Calculated properties

Calculations on hexagonal Ti₄HfSiN₂ (P6̄m2, #187) with SevenNet-0 (machine-learned potential) yield a C44 of 39.26 GPa, a ν (Hill average) of 0.355, a longitudinal wave velocity of the polycrystalline aggregate of 5.638 km s⁻¹, a transverse acoustic velocity vT in polycrystalline form of 2.673 km s⁻¹ and a ΘD (elastic) of 370.5 K.
Calculations on orthorhombic SrCaMgPAs (Cmc2₁, #36) with HSE06 hybrid DFT yield a calculated minimum direct band gap of 2.049 eV.
With DFT-LDA, we obtain for trigonal CaIrAlO₆ (P3̄1c, #163) (remark: doubtful: it includes the strain energy of another functional's geometry) a formation enthalpy of -2.21 eV atom⁻¹.
Calculations on hexagonal ZrNbGe₂ (P6̄m2, #187) (under 5 GPa pressure) with DFT-LDA yield a DOS within ~0.2 eV of EF of 0.509 states/eV per atom and a Fermi velocity averaged over the Fermi surface of 5.301 10⁵ m/s.
Calculations on tetragonal CuGa₂PSe₂ (I4̄m2, #119) (lattice fixed to that of CuGa₂AsSe₂) with r2SCAN meta-GGA yield a median optical transition energy of 4.241 eV.
With HSE06+D3, we obtain for WS2 (P-6m2) a volume of 18.4 Å^3/atom. In the lab, WS2 (R3m) shows a volume of 17.74 Å³/atom (diffraction).
With DFT (PBEsol), we obtain for rock-salt KF a D_calc of 2.593 g/cm³, an average nearest-neighbour interatomic distance of 2.650 Å, an a of 5.299 Å and an average distance from the K site to its 6 nearest neighbors of 2.650 Å. As measured, it has a density of 2.524 g/cm³ (carobbiite, calculated from X-ray cell) and a = 5.347 Å (298 K).
Calculations on cubic Co₂AgS₄ (Fd3̄m, #227) with SevenNet-0 (machine-learned potential) yield a bulk modulus of 97 GPa.
With MACE-MPA-0 (machine-learned potential), we obtain for monoclinic Ag₂PbSiSe₂Te₂ (C2, #5) a volume of 28.7 Å^3/atom.
Calculations on monoclinic PdV₂Se₆ (C2/m, #12) with SevenNet-l3i5 (machine-learned potential) (remark: doubtful: it includes the strain energy of another functional's geometry) yield a formation enthalpy of -0.49 eV atom⁻¹.
Calculations on AuBiS (P1) with HSE06 hybrid DFT yield a calculated energy gap of 0.45 eV.
With r2SCAN meta-GGA, we obtain for hexagonal MoGa₂ (P6₂22, #180) (-1.5% isotropic strain within the (0001) plane) an a of 5.224 Å, a c of 13.27 Å, a D_calc of 7.476 g/cm³, an average nearest-neighbour interatomic distance of 2.632 Å, a smallest first-neighbour distance of gallium of 2.639 Å and a first-shell Ga bond distance (max.) of 3.077 Å.
With r2SCAN meta-GGA, we obtain for monoclinic Ti₄Co₂AgIn₄ (P2/m, #10) (-1.2% isotropic strain within the (001) plane) a calculated energy gap of 0.00 eV.
Calculations on tetragonal CuPS₃ (P4₂/mnm, #136) with DFT-LDA yield a hole effective mass (harmonic mean over directions) of 1.193 m_e.
With r2SCAN+SOC, we obtain for cubic CaV₂O₄ (Fd3̄m, #227) a net magnetic moment μ of 0.57 μB per atom.
Calculations on cubic Ca₃GeO₅ (P4̄3m, #215) (-1% isotropic strain within the (001) plane) with DFT (PBEsol) yield an E_strained − E_unstrained of 0.899 meV/atom and a mean in-plane normal stress in the tension-positive convention of -0.908 GPa.
With r2SCAN+D3(BJ)-ATM, we obtain for monoclinic Mg₄Te₂I₃Br (Cm, #8) a hole effective mass (harmonic mean over directions) of 0.500 m_e.
Calculations on CoSn (Pm-3m) with DFT-LDA yield a net magnetic moment μ of 0.33 μB per atom.
With r2SCAN meta-GGA, we obtain for NbAg3 (P4/nmm) a DOS within ~0.2 eV of EF of 0.426 states/eV per atom.
With optB86b-vdW, we obtain for tetragonal UIr₂Ge₂ (I4/mmm, #139) (biaxially strained by +3% in the (001) plane, cell otherwise fixed) (remark: not the ground state) a net magnetic moment μ of 0.47 μB per atom.
With HSE06 hybrid DFT, we obtain for rhombohedral LaYO₃ (R3̄, #148) (under 6 GPa pressure) an a of 5.912 Å, a c of 15.08 Å, a D_calc of 6.020 g/cm³, an average nearest-neighbour interatomic distance of 2.243 Å, a smallest first-neighbour distance of oxygen of 2.220 Å and a first-shell O bond distance (max.) of 2.490 Å.
With DD-r2SCANH, we obtain for ZnB4O7 (Cmcm) a calculated energy gap of 9.49 eV.
Calculations on triclinic C₁₄H₁₄N₄O₆ (P1̄, #2) (+3% strain along [100], no Poisson relaxation) with HISS yield a calculated energy gap of 4.25 eV.
Calculations on hexagonal TiCoGe (P6̄2m, #189) ([0001] axis strained uniaxially by +1.6%) with SevenNet-0 (machine-learned potential) yield a volume of 13.8 Å^3/atom.
Calculations on cubic Mg₂Cu (Fm3̄m, #225) (lattice fixed to that of Mg₂Ni) with CHGNet 0.3.0 (machine-learned potential) (remark: without LO-TO splitting) yield a highest optical phonon frequency at Γ of 218 1/cm.
With LAK, we obtain for cubic Ti₆Al₂C (Fm3̄m, #225) a net magnetic moment μ of 0.25 μB per atom.
With r2SCAN+rVV10, we obtain for tetragonal Co₂Mo₂Si₃Ge (P4mm, #99) a volume of 12.4 Å^3/atom.
With r2SCAN meta-GGA, we obtain for eta-Mn₃N₂ (I4/mmm, #139) (alternating spin-up and spin-down (100) planes) a DOS within ~0.4 eV of EF of 0.302 states/eV per atom, a maximum local spin moment of 3.724 μB and a ΔE vs. FM start of -266.7 meV per Mn atom. Experimentally, Mn3N2 (I4/mmm) has an ordered moment of 3.4 μB (for Mn, 11 K, neutron powder diffraction).
Calculations on zinc-blende BeS with r2SCAN meta-GGA yield a hole effective mass (harmonic mean over directions) of 0.468 m_e.
With DFT (PBEsol), we obtain for monoclinic Li₂HgSnS₂Te₂ (C2, #5) (remark: doubtful) a me* of 0.22 m_e.
With MS-PBEl, we obtain for InAl4N2As3 (I-4m2) a DOS within ~0.2 eV of EF of 0.118 states/eV per atom.
With DFT (PBEsol), we obtain for cubic CrRu₃ (Pm3̄m, #221) (lattice fixed to that of CrCo₃) a DOS within ~0.2 eV of EF of 0.822 states/eV per atom, a Fermi velocity averaged over the Fermi surface of 5.789 10⁵ m/s, a G_VRH of 355.8 GPa, a Young's modulus E in the Hill approximation of 941.5 GPa, a C11 of 1161 GPa and a C12 of 750.7 GPa.